Computed values

r2SCAN run on KNaH2 (P4/mmm) finished: volume = 18.4 Å³ per atom
PET-OMAD-S (machine-learned potential) run on wurtzite zinc telluride (P63mc) finished: volume = 28.0 Å³ per atom [measured: volume = 27.59 Å³/atom (diffraction)]
PET-OMAD-S (machine-learned potential) run on W3Ni (Pm-3m) finished: volume = 14.4 Å³ per atom
revPBE+D3 run on 3C-carborundum finished: volume = 10.5 Å³ per atom [measured: volume = 10.35 Å³/atom (diffraction)]